compound & symmetry & case & method & remark & result & experiment \\
\hline
epsilon-Bi2O3 & Pccn & +1% biaxial strain in the (100) plane & CHGNet 0.3.0 (machine-learned potential) & - & mean atomic volume 18 Å³/atom & unstrained Bi2O3 (Pccn): volume = 17.62 Å³/atom (293 K, diffraction) \\
Pd9Fe3Dy2P7 & Pm & - & DFT-PBE & - & formation energy per atom -0.6 eV/atom & - \\
RhIr & Pmmm & - & DFT (r2SCAN) & - & D(E) averaged from about 0.4 eV below to about 0.4 eV above EF 1.110 states/eV per atom & - \\
Ti8LiO13 & R-3 & P = 4 GPa & CHGNet 0.3.0 (machine-learned potential) & - & mean atomic volume 11 Å³/atom & - \\
InSc2Y2N5 & R3m & - & SCAN & - & computed minimum direct band gap 1.609 eV & - \\
SiO2 & P6222 & +1.5% shear strain between [11-20] and [1-100] & DFT-PBE & - & average nearest-neighbor distance ⟨dNN⟩ 1.623 Å; d_min(Si–first shell) 1.622 Å; d_max from Si to its first coordination shell 1.625 Å & - \\
beta-Li3N & - & (10-10) plane strained biaxially by +2.25%, remaining dimensions unchanged & HSE06@PBE & - & computed energy gap 2.3 eV & unstrained Li3N (hexagonal alpha-Li3N, P6/mmm): band gap = 2.18 eV (single crystal, optical measurement) \\
Ag3La3Si2Ge & P-6 & (0001) plane strained biaxially by +1%, remaining dimensions unchanged & DFT-PBEsol & - & E_strain 2.150 meV atom⁻¹; average in-plane normal stress (+ tensile, − compressive) 1.626 GPa & - \\
CrPCl & - & sheet & DFT-PBEsol & - & length of lattice vector a 3.445 Å; average nearest-neighbor distance ⟨dNN⟩ 2.333 Å; separation of the outermost nuclei along the surface normal 2.575 Å; d_min(P–first shell) 2.242 Å; d_max from P to its first coordination shell 2.242 Å & - \\
ordered Mg0.25Zn0.75S & Pm & - & DFT (r2SCAN) & - & hole eff. mass (directional harmonic avg.) 0.508 m_0 & - \\
SnSSe & - & sheet, -1.2% uniaxial strain along a shortest lattice vector & optB88-vdW & doubtful & ionisation energy 6.8 eV & - \\
InZn8Y2Na & Pmm2 & - & PET-MAD-S 1.6 (machine-learned potential) & - & mean atomic volume 19 Å³/atom & - \\
ordered Na0.75Li0.25S & P3m1 & +1% equibiaxial strain in (0001) & r²SCAN0 & - & computed minimum direct band gap 3.369 eV & - \\
TaBiPb2O6 & I4/m & - & LAK & - & hole eff. mass (directional harmonic avg.) 0.460 m_0 & - \\
Mg5AgAuZn5 & Pm & -1.5% biaxial strain in the (010) plane & LAK & doubtful: the average over energy may be far from the value at the Fermi level itself, and can even change the other way & D(E) averaged from about 0.4 eV below to about 0.4 eV above EF 0.295 states/eV per atom & - \\
CdB4Si & Pmmm & - & DFT (r2SCAN) & - & length of lattice vector a 3.083 Å; unit-cell parameter b 3.706 Å; lattice parameter c 5.353 Å; ρ 4.988 g cm⁻³; average nearest-neighbor distance ⟨dNN⟩ 2.024 Å & - \\
SnAl6ZnN8 & Pm & under uniaxial strain of -4.5% in the [010] direction & DFT-PBE & - & d_max from Al to its first coordination shell 1.951 Å; mean lateral strain ε_lat 1.025 % & - \\
SnZnO2 & P21/m & - & rev-vdW-DF2 & - & formation energy per atom -1.3 eV/atom & - \\
Ca2ZnO3 & Immm & +3.6% biaxial strain in the (001) plane, other dimensions held & rigid-ion Morse (force field) & - & E_strain 25.74 meV atom⁻¹; average in-plane normal stress (+ tensile, − compressive) 8.582 GPa & - \\
ZnMgGe2O6 & Cm & lattice fixed to that of MgZnSi2O6 & DFT (r2SCAN) & - & computed minimum direct band gap 2.564 eV & - \\
Al3In4ScN8 & Pm & lattice fixed to that of ScGa4Al3N8 & HSEsol & - & computed energy gap 2.4 eV & - \\
Ba6GeN2Te & P-6m2 & +1% equibiaxial strain in (0001) & HSE06@PBE & doubtful: the k-points may have missed a band edge, or a crossing of bands & computed energy gap 0.7 eV & - \\
Sn3TiS3Se5 & P3m1 & +0.5% equibiaxial strain in (0001) & PBE+D3(BJ) & doubtful: the gap is so narrow that the bands may be inverted & hole eff. mass (directional harmonic avg.) 0.819 m_0 & - \\
SrPbF4 & P4/nmm & - & r²SCAN+D3(BJ) & - & mean atomic volume 16 Å³/atom & - \\
rutile TiO2 & P42/mnm & +2.4% equibiaxial strain in (001) & PET-OMat-S (machine-learned potential) & - & E_strain 12.33 meV atom⁻¹; average in-plane normal stress (+ tensile, − compressive) 7.359 GPa & - \\
PbSiCl6 & P312 & - & PBE+D3(BJ) & - & C11 23.97 GPa; C12 20.24 GPa; C13 0.72 GPa; C33 15.76 GPa; C44 0.31 GPa & - \\
RuCuBaYO5 & P4mm & - & DFT-PBEsol & - & mean atomic volume 13 Å³/atom & - \\
ordered Ta0.5Nb0.5Co3 & P-6m2 & under uniaxial strain of +3.6% in the [1-100] direction & DFT-PBEsol & - & D(E) averaged from about 0.2 eV below to about 0.2 eV above EF 1.008 states/eV per atom; E_strain 14.85 meV atom⁻¹; uniaxial stress σ (positive in tension) 11.05 GPa & - \\
Pt10AuAlP2 & Pmmm & +2.25% biaxial strain in the (001) plane & DFT-PBE & - & d_max from Au to its first coordination shell 2.913 Å; perpendicular strain ε⊥ along the (001) normal -3.121 % & - \\
tetragonal SrTiO3 & I4/mcm & - & DFT-PBEsol & - & electron effective mass 0.58 m_0 & electron mass = 1.5 m_e (single crystal, quantum oscillations) \\
Zr3Hf2CN4 & R-3m & (0001) plane strained biaxially by +1%, remaining dimensions unchanged & DFT-PBEsol & - & computed energy gap 0.0 eV & - \\
ZnSe & P63mc & lattice fixed to that of ZnS & MACE-MPA-0+D3(BJ) (machine-learned potential) & without LO-TO splitting & highest Γ-point phonon frequency 283 cm^-1 & unstrained ZnSe (zincblende, F-43m): highest zone-centre phonon = 207 cm⁻¹ (Raman scattering) \\